PBEsol predicts that Ge1 Hf3 O8 [R3m] (remark: doubtful) has an atomic volume of 27.3 Å3/atom.
PET-OMat-S (machine-learned potential) gives brookite TiO2 [Pbca] an atomic volume of 11.0 Å3/atom. In the lab, it shows a volume of 10.72 Å³/atom (diffraction).
vdW-DF-C09 gives Hf1 N4 Sr2 Zr1 [C2/m] (+4.5% uniaxial strain along [100]) an atomic volume of 14.6 Å3/atom.
GFN1-xTB (tight binding) gives InGa3N4 [Cm] an atomic volume of 13.9 Å3/atom.
MACE-MPA-0 (machine-learned potential) predicts that Al1 N2 Y1 [Pmmn] has an atomic volume of 11.8 Å3/atom.
PBE gives As5 In6 N1 [P3m1] an atomic volume of 27.5 Å3/atom.
rigid-ion Morse (force field) gives Ni1 O3 Zn2 [P3̄m1] an atomic volume of 9.1 Å3/atom.
PBE gives C1 Cd3 Te1 [Pmmm] (at 2 GPa) an atomic volume of 22.8 Å3/atom.
rigid-ion Morse (force field) gives MgZnO2 [P3m1] (at 3 GPa) an atomic volume of 11.6 Å3/atom.
r²SCAN gives RbC8 [Fddd] (at 16 GPa) an atomic volume of 11.1 Å3/atom.
PET-OMat-S (machine-learned potential) predicts that Li2MnN2 [P-3m1] has an atomic volume of 8.5 Å3/atom.
PBE+U gives K1 Ni1 O4 Ti1 [Pnma] an atomic volume of 12.7 Å3/atom.
PET-OMat-S (machine-learned potential) predicts that Ge1 Si3 [P3m1] (-2.4% biaxial strain in the (0001) plane) has an atomic volume of 20.3 Å3/atom.
GFN1-xTB (tight binding) gives W2SSe3 [P-6m2] (-3% uniaxial strain along [11-20]) an atomic volume of 17.9 Å3/atom.
r2SCAN+D3(BJ)+SOC predicts that C15 TaV₂ (+1% uniaxial strain along [001]) has an atomic volume of 14.7 Å3/atom. As measured, unstrained TaV2 (Fd-3m) has a volume of 15.29 Å³/atom (diffraction).
PBE predicts that fluorite-type PtSn₂ has an atomic volume of 23.3 Å3/atom. In the lab, it shows a volume of 22.25 Å³/atom (diffraction).
r²SCAN predicts that SnGe5N8 [R-3m] has an atomic volume of 10.5 Å3/atom.
PBEsol predicts that Ba1 O6 Sn1 Sr1 Zr1 [F4̄3m] (-1.5% uniaxial strain along [001]) has an atomic volume of 13.9 Å3/atom.
BKS (force field) gives stishovite (silicon(IV) oxide) [P4₂/mnm] (at 9 GPa) an atomic volume of 7.5 Å3/atom. When SiO2 (P42/mnm) at ambient pressure is measured, the volume is 7.75 Å³/atom (diffraction).
PBEsol predicts that Zr2Ti3N5 [C2/m] has an atomic volume of 10.4 Å3/atom.
r2SCAN+D3(BJ) predicts that Al1 N2 Sc1 [P4/mmm] has an atomic volume of 9.9 Å3/atom.
PBEsol gives NaKMnF4 [I4mm] an atomic volume of 15.5 Å3/atom.
PET-OMat-S+D3(BJ) (machine-learned potential) predicts that In1 N5 Sc4 [Immm] (-0.75% biaxial strain in the (100) plane) has an atomic volume of 11.4 Å3/atom.
WC gives Ag6 Si1 Zn1 [Pmm2] (+0.75% biaxial strain in the (001) plane) an atomic volume of 16.4 Å3/atom.
optB88-vdW gives cubic barium metatitanate [Pm3̄m] an atomic volume of 13.1 Å3/atom. In the lab, it shows a volume of 13.61 Å³/atom (diffraction).
PBE predicts that Al2 Ga3 In3 N8 [Cm] (+1.5% biaxial strain in the (100) plane) has an atomic volume of 13.3 Å3/atom.
PBEsol gives Ca1 Mg4 Y1 [P6̄m2] an atomic volume of 26.3 Å3/atom.
PET-OMat-S (machine-learned potential) predicts that Al1 Mg1 [R3̄m] has an atomic volume of 19.4 Å3/atom.
PBE gives Br6 Cs1 Pb2 Rb1 [P4/mmm] an atomic volume of 43.4 Å3/atom.
PET-OMat-S (machine-learned potential) predicts that ilmenite CoMnO₃ (+1.5% uniaxial strain along [0001]) has an atomic volume of 10.2 Å3/atom.
PET-OMat-S (machine-learned potential) predicts that Al1 C1 Hf1 Nb1 [P3̄m1] has an atomic volume of 15.8 Å3/atom.
PBE+U predicts that Co3 Ni4 O12 Y1 [Im3̄] has an atomic volume of 9.7 Å3/atom.